Computed values

Pt₂TaSSe₅ in P3m1, -1.6% biaxial strain in the (0001) plane; HSE06+D3(BJ); volume 19 A^3/atom
MoYGe in P4/nmm; r²SCAN; volume 20 A^3/atom
SnZnCs₂Te₄ in I-42m; r²SCAN; volume 39 A^3/atom
NbS in P-6m2; GGA-PBEsol; volume 15 A^3/atom; vs experimental value: volume = 15.55 Å³/atom (diffraction)
AlSiCN in P3m1, at 4 GPa; r²SCAN; volume 10 A^3/atom
Al₂CuPtTi₂ in P-6m2; EAM (force field); volume 16 A^3/atom
Pt₂Ge₃SeTe₄ in Imm2; r²SCAN; volume 23 A^3/atom
Ag₂Ca₂SeTeF₂ in P4mm; r2SCAN+rVV10; volume 19 A^3/atom